Computed values

We ran band alignment (HSE06, as a correction to r2SCAN+rVV10) on the (011) surface of Zn3(BO3)2 in Pnnm and found that its lowest carrier injection barrier from CdTe calculated with the HSE06 hybrid functional is 1.40 eV, its Ev(CdTe) − Ev (HSE06, lowest-energy facet) is 1.40 eV and its ΔEc relative to CdTe (HSE06, most stable surface) is 1.83 eV.
When the VRu₆Ir₂(001) surface in Cmcm is calculated with DFT (r2SCAN), the surface energy is 2.74 J/m2.
We ran r2SCAN+rVV10 on KRh₂Sb₂ in I4/mmm and found that its cell volume per atom is 24.6 Å³ per atom.
We ran r2SCAN+rVV10 on the (010) surface of Ba3SrC6 in P-1 and found that its surface energy is 0.63 J/m2.
When HgIn₂Se₄ in I-4 is calculated with hybrid DFT (HSE06), the theoretical direct band gap is 1.45 eV and the theoretical E_gap with SO coupling is 1.31 eV. Experiment gives HgIn2Se4 (I-4) a band gap of 1.58 eV (experimental column of Table 2) and a band gap of 1.45 eV.
When the SbC₂N₂F₅(100) surface in Cmcm is calculated with r2SCAN+rVV10, the surface energy is 0.16 J/m2.
When CsAsS6 in Pmn21 is calculated with r2SCAN+rVV10, the theoretical density is 2.90 g/cm^3, the formation energy with respect to competing phases is 31 meV per atom and the cohesive energy (E_coh) is 3.17 eV per atom.
When GaNbSi₂₂O₄₈ in P1 is calculated with r2SCAN+rVV10, the cell volume per atom is 12.6 Å³ per atom.
When Cs3Cu2VWTe8 in P-1 (no spin) is calculated with r2SCAN+rVV10, the theoretical density is 5.63 g/cm^3 and the cohesive energy (E_coh) is 3.48 eV per atom.
When K₂MnPt₉Si₅ in C2 is calculated with DFT (PBEsol), the heat of formation is -0.55 eV per atom.
When the (110) surface of RbCuZrS3 in Cmcm is calculated with DFT (r2SCAN), the surface energy is 0.52 J/m2.
We ran r2SCAN+rVV10 on ZnV₂O₆ in Ccce and found that its theoretical electronic band gap is 1.65 eV. As measured, ZnV2O6 (C2/m) has a band gap of 2.09 eV (powder, diffuse reflectance).